Simulation summary

Task: estimate the PET-MAD-S 1.6 (machine-learned potential) result for orthorhombic MgIr2Al2 (Pmmn).
Answer: bulk modulus 135 GPa

Task: estimate the SevenNet-l3i5 (machine-learned potential) result for HgGaSbTe (R3m).
Answer: bulk modulus 31 GPa

Q: What does r2SCAN+rVV10 give for FeGe2C6P6 (P-31m)?
A: The bulk modulus is 32 GPa.

Task: estimate the PET-OMAD-S (machine-learned potential) result for tetragonal Zn2PbTe4 (I-42m).
Answer: bulk modulus 34 GPa

Task: estimate the Stillinger-Weber (force field) result for rhombohedral Hg5Se4Te (R3m).
Answer: bulk modulus 49 GPa

Task: estimate the PET-OMat-S (machine-learned potential) result for rhombohedral MgGaSbS (R3m).
Answer: bulk modulus 46 GPa

Q: What does PET-MAD-S 1.6 (machine-learned potential) give for orthorhombic Zr2Pt3 (Cmcm)?
A: The bulk modulus is 133 GPa.

Task: estimate the PBEsol result for orthorhombic Cd2PtO4 (Cmmm).
Answer: bulk modulus 114 GPa

Q: What does PET-OMat-S (machine-learned potential) give for monoclinic Y5ScSb6 (C2/m)?
A: The bulk modulus is 58 GPa.

Task: estimate the EAM (force field) result for orthorhombic Cu3Pt9Al4 (Amm2) (remark: doubtful: it relaxed to a cell whose proportions differ from the given one's by over 8%).
Answer: bulk modulus 219 GPa

Task: estimate the PBEsol result for FeSi2 (Fm-3m).
Answer: bulk modulus 189 GPa
In the lab, FeSi2 (Cmce) shows a bulk modulus of 243.5 GPa.

Task: estimate the r2SCAN result for orthorhombic Mo3Co3Ni2 (Pmm2) (remark: doubtful).
Answer: bulk modulus 233 GPa

Q: What does PBEsol give for tetragonal Ca5PdAu4 (P4/mmm)?
A: The bulk modulus is 57 GPa.

Q: What does PET-OMAD-S (machine-learned potential) give for orthorhombic BaYNaTe3 (Cmcm)?
A: The bulk modulus is 32 GPa.

Task: estimate the WC result for CuAu-type CuGaS2.
Answer: bulk modulus 88 GPa
Measurements on CuGaS2 (chalcopyrite, I-42d) find a bulk modulus of 94 GPa.

Q: What does PET-MAD-S 1.6 (machine-learned potential) give for rhombohedral LaTiP2 (R-3m)?
A: The bulk modulus is 90 GPa.

Q: What does PET-OMAD-S (machine-learned potential) give for Ge7SSe5Te (R3m)?
A: The bulk modulus is 43 GPa.

Task: estimate the MACE-MPA-0 (machine-learned potential) result for tetragonal W2CoNiAl4 (P4/mmm).
Answer: bulk modulus 193 GPa

Q: What does PET-OMat-S (machine-learned potential) give for trigonal MgHg5S2Te4 (P3m1)?
A: The bulk modulus is 36 GPa.

Task: estimate the MACE-MPA-0 (machine-learned potential) result for tetragonal SrCo3O4 (P4/mmm).
Answer: bulk modulus 66 GPa

Task: estimate the MACE-MPA-0 (machine-learned potential) result for orthorhombic TaTiCo6 (Pmm2).
Answer: bulk modulus 198 GPa

Q: What does vdW-DF2 give for CsCl-type PuTe?
A: The bulk modulus is 44 GPa.
As measured, PuTe (Fm-3m) has a bulk modulus of 34 GPa (high-pressure X-ray diffraction).

Q: What does PBEsol give for tetragonal Lu2Mn2O3Se2 (I4/mmm) (remark: not the ground state)?
A: The bulk modulus is 91 GPa.

Q: What does SevenNet-0 (machine-learned potential) give for monoclinic In6AlAs2Sb5 (Cm)?
A: The bulk modulus is 40 GPa.

Task: estimate the PBEsol result for orthorhombic Ni3AgCu2Al2 (Pmmm) (keeping the Pt3AgCu2Al2 lattice).
Answer: bulk modulus 79 GPa

Task: estimate the EAM (force field) result for rhombohedral Al2W5 (R-3m).
Answer: bulk modulus 227 GPa

Task: estimate the PET-OMat-S (machine-learned potential) result for tetragonal Mg2ZrAg (I4/mmm).
Answer: bulk modulus 68 GPa

Q: What does PET-OMat-S (machine-learned potential) give for MoPd3Si5 (P3m1)?
A: The bulk modulus is 129 GPa.

Task: estimate the MACE-MPA-0 (machine-learned potential) result for Sc4TiNi5 (P4/mmm).
Answer: bulk modulus 112 GPa

Task: estimate the r2SCAN result for monoclinic IrInS4 (P2/m).
Answer: bulk modulus 71 GPa

Task: estimate the MACE-MPA-0 (machine-learned potential) result for Cr2InC (R3m).
Answer: bulk modulus 135 GPa

Task: estimate the PET-OMAD-S (machine-learned potential) result for orthorhombic Ti3Ru4Ge4 (Immm).
Answer: bulk modulus 184 GPa